Simulation summary

- monoclinic wolframite scandium niobate, substitutional vanadium on the niobium site, doped with 12.5% vanadium: DFT-HSE06 lattice constant a 4.795 Å, lattice constant b 5.666 Å, lattice constant c 5.056 Å, mean distance from the doped site to its 6 nearest neighbours 1.915 Å, change in volume per atom -0.985 %
- AgSCO3F3 (space group No. 148): r2SCAN+D3(BJ) lattice constant a 5.149 Å, lattice constant c 32.55 Å, density 3.426 g/cm³, mean distance to the nearest neighbour 1.516 Å, mean spacing of the layers 10.85 Å; vs lab value: a = 5.312 Å (diffraction)
- Cr2CoSe4 (space group No. 12): DFT-PBEsol lattice constant a 12.34 Å, lattice constant b 3.597 Å, lattice constant c 6.193 Å, density 6.606 g/cm³, mean distance to the nearest neighbour 2.438 Å, β of the conventional cell 118.8 °
- Pt2Cu3Zn3 (space group Pmmm): DFT-r2SCAN lattice constant a 3.761 Å, lattice constant b 3.796 Å, lattice constant c 7.358 Å
- Sn3Pb4Se7 (space group No. 12): DFT-r2SCAN lattice constant a 7.477 Å, lattice constant b 4.321 Å, lattice constant c 24.85 Å
- In2Cd3O6 (space group No. 160), substitutional phosphorus on the oxygen site (PO) (site 3 of 6), doped with 16.7% phosphorus: DFT-r2SCAN lattice constant a 3.552 Å, lattice constant c 50.70 Å, mean distance from the doped site to its 3 nearest neighbours 2.519 Å, change in volume per atom 12.16 %
- SrLaAsSe (space group R3m), Br substituting for Se, 1 in 7: DFT-r2SCAN lattice constant a 4.418 Å, lattice constant c 21.70 Å, mean distance from the doped site to its 6 nearest neighbours 3.275 Å, change in volume per atom -0.087 %
- stannite CdCu2SiTe4 (space group No. 121), substitutional selenium on the copper site (SeCu), substituted fraction x = 1/8: DFT-r2SCAN lattice constant a 6.181 Å, lattice constant c 11.94 Å, mean distance from the doped site to its 4 nearest neighbours 2.972 Å, change in volume per atom 1.764 %
- Al7AuLa2 (space group No. 99): DFT-r2SCAN lattice constant a 4.370 Å, lattice constant c 11.01 Å
- Zr3Ni2Ge4 (space group No. 12): DFT-r2SCAN lattice constant a 10.08 Å, lattice constant b 3.999 Å, lattice constant c 7.742 Å
- CoTiSi (space group No. 189), substitutional silver on the titanium site (AgTi), substituted fraction x = 1/9: DFT-r2SCAN lattice constant a 5.996 Å, lattice constant c 3.699 Å, mean distance from the doped site to its 15 nearest neighbours 2.819 Å, change in volume per atom 0.521 %
- BaCaFe2O6 (space group P4/mmm), Cd substituting for Ca, 1 in 4: DFT-r2SCAN lattice constant a 3.860 Å, lattice constant c 7.640 Å, mean distance from the doped site to its 12 nearest neighbours 2.682 Å, change in volume per atom -0.115 %
- Ni2AuSn2Sb2 (space group R-3m): DFT-r2SCAN lattice constant a 4.303 Å, lattice constant c 26.51 Å, density 9.318 g/cm³, mean distance to the nearest neighbour 2.670 Å, shortest distance between two atoms 2.592 Å
- Bi2IrMg6 (space group No. 157), substitutional cobalt on the iridium site (CoIr), substituted fraction x = 1/6: DFT-r2SCAN lattice constant a 7.989 Å, lattice constant c 3.706 Å, mean distance from the doped site to its 9 nearest neighbours 2.670 Å, change in volume per atom -0.359 %
- Pd2Te3 (space group No. 167): DFT-PBEsol lattice constant a 7.134 Å, lattice constant c 16.09 Å
- Bi2Ca2Se5 (space group No. 164), substitutional lutetium on the calcium site (LuCa), substituted fraction x = 1/8: r2SCAN+D3(BJ) lattice constant a 4.185 Å, lattice constant c 16.47 Å, mean distance from the doped site to its 6 nearest neighbours 2.834 Å, change in volume per atom 0.324 %
- AlLiFr2F6 (space group No. 164), substitutional cesium on the francium site (CsFr), substituted fraction x = 1/6: DFT-r2SCAN lattice constant a 6.309 Å, lattice constant c 4.994 Å, mean distance from the doped site to its 12 nearest neighbours 3.245 Å, change in volume per atom -0.983 %
- ordered Ge0.5Si0.5O2 (space group No. 7): DFT-r2SCAN lattice constant a 5.104 Å, lattice constant b 7.051 Å, lattice constant c 5.143 Å, density 2.959 g/cm³, mean distance to the nearest neighbour 1.658 Å, β of the conventional cell 92.78 °
- ordered FrBr0.4I0.6 (space group No. 12): DFT-HSE06 lattice constant a 18.20 Å, lattice constant b 5.504 Å, lattice constant c 13.44 Å, density 4.691 g/cm³, mean distance to the nearest neighbour 3.831 Å, β of the conventional cell 119.4 °
- Cu6Co (space group No. 166), substitutional silver on the copper site (AgCu) (site 1 of 3), doped with 4.17% silver: DFT-PBEsol lattice constant a 2.519 Å, lattice constant c 43.51 Å, mean distance from the doped site to its 12 nearest neighbours 2.561 Å, change in volume per atom 1.927 %
- Zn2Pt3, (0001) film, roughly 11 Å in thickness, corresponding to a {111} face of the cubic parent: DFT-PBEsol lattice constant a 2.802 Å, mean distance to the nearest neighbour 2.582 Å, height between the outermost atoms 8.158 Å
- L12 PtNi3 (space group Pm-3m), Sc substituting for Pt, 1 in 8: DFT-PBEsol lattice constant a 3.606 Å, mean distance from the doped site to its 12 nearest neighbours 2.567 Å, change in volume per atom 0.461 %
- hexagonal titanium diboride: DFT-r2SCAN lattice constant a 3.027 Å, lattice constant c 3.228 Å; vs lab value: a = 3.032, c = 3.222 Å (hexagonal)
- rutile-type tungsten dioxide: DFT-r2SCAN lattice constant a 4.966 Å, lattice constant c 2.673 Å